HSE06 run on α-SeO2 finished: calculated Eg^dir = 5.34 eV
HSE06 run on PtN2 in Pa-3 finished: calculated Eg^dir = 2.73 eV
HSE06 run on GaScS3 in #31 finished: calculated Eg^dir = 2.71 eV
HSE06 run on WO3 in #129 finished: calculated Eg^dir = 1.74 eV [experimental value: WO3 (P21/c): smallest direct gap = 3.5 eV (direct optical gap, photoelectrochemical)]
HSE06 run on Al2ZnSe4 in #227 finished: calculated Eg^dir = 2.57 eV [experimental value: Al2ZnSe4 (I-4): band gap = 3.52 eV (at 13 K, by optical spectroscopy, on a single crystal)]
HSE06 run on Be3K2SiAs4 in #21 finished: calculated Eg^dir = 1.52 eV
r2SCAN run on YLaO2Te in #129 finished: calculated Eg^dir = 2.53 eV
HSE06 run on CsSbO2 in #15 finished: calculated Eg^dir = 3.41 eV, crystal density = 4.80 g cm⁻³, decomposition energy ΔEd (compound minus competing phases) = -55 meV per atom
HSE06 run on Ti2CaSrO6 in #26 finished: calculated Eg^dir = 3.90 eV
HSE06 run on CuPt-ordered GaAlAs2 in R3m finished: calculated Eg^dir = 1.72 eV
HSE06 run on BeOHF in #31 finished: calculated Eg^dir = 8.18 eV
HSE06 run on Hg6Sb2OF12 in #1 finished: calculated Eg^dir = 3.18 eV